{"formula": "CuPt-type InGaAs2", "xc": "r2SCAN+rVV10", "highest hole effective mass in any crystal direction [m_e]": 1.00, "VB1–VB2 splitting at the VBM [eV]": 0.00, "minimum energy separation to the next conduction band for states near the CBM [eV]": 1.20, "minimum VB1–VB2 splitting over states near the VBM [eV]": 0.00, "average effective mass of the heavier carrier [m_e]": 0.34, "contrast between the preferred directions of electrons and holes": 2.2}
{"formula": "KCrSe2", "sg": "R-3m", "xc": "r2SCAN", "electron DOS mass [m_e]": 1.08, "m*_e along the lightest axis [m_e]": 0.43, "heaviest principal electron mass [m_e]": 0.87, "energy separation to the next conduction band at the CBM [eV]": 0.96, "density of states effective mass of holes m_dh [m_e]": 2.11, "m_h* along the lightest direction [m_e]": 1.32}
{"formula": "Ba2S3", "sg": "Ibam", "xc": "HSE06", "calculated band gap E_g [eV]": 3.02}
{"formula": "IrBO3", "sg": "R-3c", "xc": "r2SCAN", "E_f [eV/atom]": -1.60}
{"formula": "LaCoC2", "sg": "Amm2", "xc": "r2SCAN+rVV10", "magnetization M [Bohr magnetons per atom]": 0.00}
{"formula": "Y4CdBr12", "sg": "C2/m", "xc": "r2SCAN+rVV10 with independent particles and HSE06's gap, at long wavelengths", "IPA birefringence Δn(0) in the static limit": 0.203, "static refractive index in the independent-particle approximation": 1.98}
{"formula": "Pt3Ga2Al3Si", "sg": "I-4m2", "xc": "r2SCAN", "calculated band gap E_g [eV]": 0.00}
{"formula": "ZrNi2Zn", "sg": "Fm-3m", "xc": "r2SCAN", "V/N [Å³ per atom]": 13.8}
{"formula": "KCuSe", "sg": "P63/mmc", "xc": "HSE06", "calculated smallest direct gap [eV]": 1.30, "density [g/cm^3]": 4.08, "energy above the convex hull of competing phases [meV per atom]": -24}
{"formula": "3R-copper aluminum oxide", "xc": "an optimally tuned hybrid (PBE-based)", "tuned SR EXX fraction [%]": 26.1, "Wannier spread Ω of the orbital used for tuning [Å²]": 0.89}
{"formula": "Zr3O", "sg": "P6322", "xc": "PBEsol, fully quasi-harmonic", "PBEsol orientation-averaged coefficient of linear thermal expansion α at 300 K in the full quasiharmonic approximation [10⁻⁶/K]": 7.4}
{"formula": "BaRh", "sg": "Cmcm", "xc": "r2SCAN", "V/N [Å³ per atom]": 30.5}
{"formula": "CeRh2B2C", "sg": "I4/mmm", "xc": "r2SCAN", "V/N [Å³ per atom]": 12.5, "expt.": "volume = 12.52 Å³/atom (diffraction)"}
{"formula": "NaBaC8", "sg": "Pmmm", "xc": "r2SCAN+rVV10", "V/N [Å³ per atom]": 11.4}
{"formula": "YbRu2As2", "sg": "I4/mmm", "case": "wavelength: 633, thickness: 10", "xc": "r2SCAN, from the optical spectrum", "plasma frequency ω_p of the free electrons [eV]": 3.44}
{"formula": "Bi2PoSe2", "sg": "R-3m", "xc": "r2SCAN+D4", "density [g/cm^3]": 8.15, "energy above the convex hull of competing phases [meV per atom]": 78}
{"formula": "LiAg2GaF6", "sg": "Fm-3m", "xc": "r2SCAN, of the electrons alone, at long wavelengths", "RI": 1.640, "optical anisotropy Δn": 0.000}
{"formula": "YBr3(ClO2)2", "sg": "C2/m", "xc": "r2SCAN", "optical permittivity ε_opt": 3.46}
{"formula": "PbBi2S4", "sg": "R-3m", "xc": "PBEsol", "density [g/cm^3]": 6.82, "expt.": "PbBi2S4 (galenobismutite, Pnma): density = 7.04 g/cm³"}
{"formula": "In2Te2S", "sg": "Imm2", "xc": "HSE06", "E_f [eV/atom]": -0.49}
{"formula": "AgVTeO5", "sg": "P21/c", "xc": "r2SCAN", "V/N [Å³ per atom]": 13.9}
{"formula": "In4SnSe4", "sg": "Pa-3", "xc": "r2SCAN+rVV10", "E_f [eV/atom]": -0.60}
{"formula": "BaCdTi2O6", "sg": "R3", "xc": "HSE06", "calculated smallest direct gap [eV]": 4.04}
{"formula": "CsRbNa2(O2)2", "sg": "P-3m1", "xc": "r2SCAN", "density [g/cm^3]": 3.87, "energy above the convex hull of competing phases [meV per atom]": 31, "cohesive energy of the solid [eV/atom]": 3.00}
{"formula": "RbScZnPo3", "sg": "Cmcm", "xc": "r2SCAN+rVV10", "V/N [Å³ per atom]": 33.8}
{"formula": "Ba3I5Cl", "sg": "Amm2", "xc": "r2SCAN+rVV10", "E_f [eV/atom]": -2.18}
{"formula": "CuSe", "sg": "Cmcm", "xc": "r2SCAN+rVV10", "minimum plasma frequency over polarization directions [eV]": 1.42, "solar-weighted absorptance of a planar surface [%]": 59, "LSPR quality factor −ε′/ε″ (λ = 633 nm)": 0.00, "reflectivity at 633 nm [%]": 26}
{"formula": "LiAlF4", "sg": "C2221", "xc": "r2SCAN", "density [g/cm^3]": 2.80, "energy above the convex hull of competing phases [meV per atom]": 19, "cohesive energy of the solid [eV/atom]": 5.08}
{"formula": "SrCdBiH", "sg": "P-3m1", "case": "element: Sr", "xc": "PET-OMAD, harmonic, on a structure that the potential relaxed and DFT didn't", "MLIP-predicted lowest ω_opt(Γ) (< 0 if imaginary) [cm-1]": 45, "MLIP highest zone-center phonon frequency without the non-analytical correction [cm-1]": 1259, "lowest vibrational wavenumber among modes that double the unit cell (machine-learned force field, negative when imaginary) [cm-1]": -11, "most negative phonon frequency (MLIP, 0 if no imaginary modes) [cm-1]": -20, "phonon ω_max (MLIP) [cm-1]": 1259}
{"formula": "NaBaSeF", "sg": "P4/nmm", "xc": "the Bethe-Salpeter equation (on r2SCAN's bands)", "total oscillator strength of the lowest bright exciton [per nm³]": 4.18, "exciton singlet–triplet splitting [meV]": 135.9, "lowest bright exciton oscillator strength for optimally polarised light [per nm³]": 6.3, "lowest singlet exciton binding energy from the Bethe–Salpeter equation [eV]": 0.449, "energy of the first bright exciton relative to the lowest singlet exciton [meV]": 0.000, "energy spacing from the lowest singlet exciton (S_1) to the first nondark one [meV]": 0.000}
{"formula": "CaCr2As2", "sg": "I4/mmm", "xc": "r2SCAN", "V/N [Å³ per atom]": 19.4}
{"formula": "LuRhC2", "sg": "Amm2", "xc": "r2SCAN", "V/N [Å³ per atom]": 12.7}